With PET-MAD-S 1.6 (machine-learned potential), we obtain for Cd2Zn2SeTe3 (Cm) a lowest optical phonon at the zone centre (negative if imaginary) of 34.25 cm⁻¹.
Calculations on ScGaAl2N4 (P-42m) (-4.5% uniaxial strain along [001], other dimensions held) with r2SCAN yield an energy relative to the unstrained cell of 19.54 meV/atom and a uniaxial stress, positive in tension of -11.75 GPa.
With r2SCAN+SOC, we obtain for CsAlS2 (cesium aluminum sulfide) (C2/c) a formation energy of -1.6 eV per atom.
With PET-OMAD-S (machine-learned potential), we obtain for Sn4TeSeS6 (R3m) a transverse speed of sound in a polycrystal of 2.224 km/s and an elastic Debye temperature of 252.8 K.
With OFR2, we obtain for WIr intermetallic (P4/mmm) a volume of 15 Å³ per atom. As measured, WIr (Pmma) has a volume of 14.78 Å³/atom (diffraction).
With r2SCAN+D3(BJ), we obtain for GaSbSSe2 (P3m1) a formation energy of -0.4 eV per atom.
With PBEsol+DMFT, we obtain for TiTa5C6 (titanium tantalum carbide) (P-3m1) a theoretical band gap of 0.0 eV.
With GAM, we obtain for In4AlP5 (I-4m2) a formation energy of 0.0 eV per atom.
With PBEsol, we obtain for TaTi2Ru3 intermetallic (P4/mmm) a bulk modulus of 244 GPa.
With Tersoff (force field), we obtain for SiGe (P-3m1) (under biaxial strain of -0.75% in the (0001) plane) an energy relative to the unstrained cell of 1.513 meV/atom and a mean in-plane stress, positive in tension of -1.535 GPa.
With r2SCAN, we obtain for w-AlN (under +1.5% shear between [1-100] and [11-20]) a mean distance to the nearest neighbour of 1.884 Å, a shortest distance from Al to its first shell of neighbours of 1.884 Å and a longest distance from Al to its first shell of neighbours of 1.899 Å.
Calculations on Cd5S3Se2 (I-4m2) (ε_[001] = +2%, uniaxial) with PBEsol (remark: without LO-TO splitting) yield a highest zone-center phonon frequency of 281 cm⁻¹.